{"compound": "CaCN2", "space_group": "C2/m", "system": "neutral Ca vacancy, under -0.5% of biaxial strain in the (0001) plane, 32-atom cell, from the pure elements", "method": "WC", "remark": "doubtful: it includes the strain energy of another functional's geometry", "defect formation energy [eV]": 8.48}
{"compound": "Sn4Cu3Au (10-10)", "space_group": "P-3m1", "system": "7.4 Å film", "method": "PBE", "calculated band gap [eV]": 0.00}
{"compound": "Ge2Sn6PO15", "space_group": "Pmm2", "method": "PBE", "unit cell dimension a [Å]": 6.412, "cell length b [Å]": 6.780, "lattice parameter c [Å]": 7.020}
{"compound": "MgScSe2I", "space_group": "I-4m2", "system": "neutral I vacancy, 25-atom cell", "method": "PBEsol", "mean radial displacement of the defect's first coordination shell (positive outward) [Å]": 0.212, "displacement d_max of the most displaced host atom [Å]": 0.217}
{"compound": "Sn2CuAu", "space_group": "R3", "system": "Ga_Au defect (site 1 of 3), 1 in 6", "method": "PBEsol", "unit cell dimension a [Å]": 7.408, "lattice parameter c [Å]": 15.54, "average distance from the impurity site to the 8 nearest atoms [Å]": 2.775, "ΔV/V (per-atom volumes) [%]": 0.297}
{"compound": "ordered Hf0.6Ti0.4N", "space_group": "R-3m", "system": "V_N^× defect (site 1 of 3), 40-atom cell", "method": "PBE", "density of states N(E) averaged over approximately EF ± 0.4 eV [states/eV per atom]": 0.378}
{"compound": "MnP-type PtSi", "lab value": "formation enthalpy -120 kJ/mol (298.15 K)", "method": "optB88-vdW", "remark": "doubtful: it includes the strain energy of another functional's geometry", "E_form [eV atom⁻¹]": -0.54}
{"compound": "NiPtFe", "space_group": "Cm", "system": "Pt_Fe^× defect (next to 3 Fe, 6 Ni and 3 Pt), 36-atom cell, from the pure elements", "method": "r2SCAN", "remark": "doubtful: it includes the strain energy of another functional's geometry", "defect formation energy [eV]": -0.14}
{"compound": "Rb2SbCl6", "space_group": "Fm-3m", "method": "PBEsol", "remark": "doubtful", "density of states N(E) averaged over approximately EF ± 0.4 eV [states/eV per atom]": 0.247}
{"compound": "Y2Sc2InN5", "space_group": "R3m", "system": "neutral Sc-on-Y antisite (site 1 of 2), 30-atom cell, from the pure elements", "method": "PBE", "remark": "doubtful: it includes the strain energy of another functional's geometry", "defect formation energy [eV]": -0.52}
{"compound": "Nb8CN7", "space_group": "P-3m1", "method": "PW91", "density of states N(E) averaged over approximately EF ± 0.4 eV [states/eV per atom]": 0.278}
{"compound": "ordered CdS0.5Se0.5 (100)", "space_group": "P4/nmm", "system": "6.0 Å film", "method": "LDA", "workfunction [eV]": 5.25}
{"compound": "CuAl2-type NiTa2 (101)", "space_group": "I4/mcm", "system": "5.8 Å film", "method": "PBE", "surface energy σ [J m-2]": 2.71}
{"compound": "wurtzite GaAs", "space_group": "P63mc", "system": "(11-20) surface, 8.0 Å film", "lab value": "bulk GaAs (zincblende, F-43m): band gap 1.4 eV", "method": "PW91", "calculated lowest direct band-gap energy E_dir [eV]": 1.391}
{"compound": "HfSiC2", "space_group": "R3m", "method": "PBEsol", "remark": "without LO-TO splitting", "highest-frequency Γ mode without LO–TO splitting [cm⁻¹]": 776}
{"compound": "Hf3TiC2N2", "space_group": "P4mm", "system": "F substituting for N (next to 2 Hf and 4 Ti), 1 in 8", "method": "AM05", "remark": "doubtful: it includes the strain energy of another functional's geometry", "ΔE_sub [eV]": -0.56}
{"compound": "CuSr2O3 (001)", "space_group": "Immm", "system": "18.8 Å film", "lab value": "bulk CuSr2O3 (single-chain cuprate, Immm): band gap 1.5 eV", "method": "PBEsol", "calculated band gap [eV]": 0.00}
{"compound": "Sc3Ga3In2N8", "space_group": "Pm", "method": "HSE06", "calculated band gap [eV]": 2.41}
{"compound": "ScLaBiFeO6", "space_group": "R3", "method": "r2SCAN+rVV10", "remark": "not the ground state", "net magnetic moment μ [μ_B/atom]": 0.50}
{"compound": "β-Y2Si2O7", "method": "PBE", "mean nearest-neighbour (NN) distance of yttrium for a coordination number of 6 [Å]": 2.284}
{"compound": "YGdGe2", "space_group": "Amm2", "method": "PET-OMat-S (machine-learned potential)", "E_form [eV atom⁻¹]": -0.87}
{"compound": "α-quartz SiO2", "space_group": "P3221", "system": "B_Si defect, 1 in 9", "method": "PBEsol", "total spin moment per cell [μB]": 1, "maximum site-projected spin moment [μB]": 0.231}
{"compound": "TaS2", "system": "two-dimensional crystal", "method": "rev-vdW-DF2", "workfunction [eV]": 5.29}
{"compound": "orthorhombic CsPbBr3", "space_group": "Pnma", "system": "(010) surface, 4.5 Å film", "lab value": "CsPbBr3 (Pnma): ionisation energy 5.91 eV (film, UPS)", "method": "PBEsol", "VBM depth below vacuum [eV]": 6.36}
{"compound": "VNbAs4", "space_group": "Cm", "method": "PET-OMat-S (machine-learned potential)", "polycrystalline shear modulus in the Voigt-Reuss-Hill approximation [GPa]": 80.66, "Young's modulus (Voigt–Reuss–Hill average) [GPa]": 194.2, "VRH Poisson's ratio": 0.204, "longitudinal acoustic velocity (polycrystalline average) [km s⁻¹]": 5.554, "S-wave velocity of the polycrystalline material [km s⁻¹]": 3.386, "Debye temperature derived from elastic moduli [K]": 429.3}
{"compound": "Rb4GeS4", "space_group": "P-43m", "method": "PBE0@PBE", "calculated band gap [eV]": 4.10}
{"compound": "Zn2Mg2Br7Cl", "system": "two-dimensional crystal", "method": "PBEsol", "mean nearest-neighbour (NN) spacing [Å]": 2.574, "vertical distance between the top and bottom atoms [Å]": 3.022, "unit cell dimension a [Å]": 7.485, "cell length b [Å]": 12.94, "mean nearest-neighbour (NN) distance of bromine for a coordination number of 3 [Å]": 2.630, "mean nearest-neighbour (NN) distance of chlorine for a coordination number of 3 [Å]": 2.505}
{"compound": "Os2ThB2", "space_group": "Fddd", "system": "La_Th defect, 1 in 6", "method": "PBEsol", "density of states N(E) averaged over approximately EF ± 0.4 eV [states/eV per atom]": 0.335}
{"compound": "wurtzite GaN", "space_group": "P63mc", "system": "(10-10) surface, 11.2 Å film", "lab value": "GaN (P63mc): ionisation energy 7.5 eV (p-type; sum of electron affinity and band gap)", "method": "revPBE+D3(BJ)", "VBM depth below vacuum [eV]": 5.54}
{"compound": "MnS2 (001)", "space_group": "Fd-3m", "system": "9.3 Å film", "method": "PBEsol", "mean nearest-neighbour (NN) spacing [Å]": 2.247, "distance between the top and bottom atomic planes of the slab [Å]": 6.941, "separation of the closest pair of atoms [Å]": 2.178}
{"compound": "SrSi2 (001)", "space_group": "P4332", "system": "8.1 Å film", "lab value": "bulk SrSi2 (P4132): band gap 0.04 eV (infrared optical conductivity)", "method": "HSE06+D3(BJ)-ATM", "calculated band gap [eV]": 0.00}
{"compound": "Au (110)", "system": "13.3 Å film", "lab value": "work function 5.2 eV (fcc, single crystal, (110) face)", "method": "PBE+D3(BJ)", "workfunction [eV]": 4.97}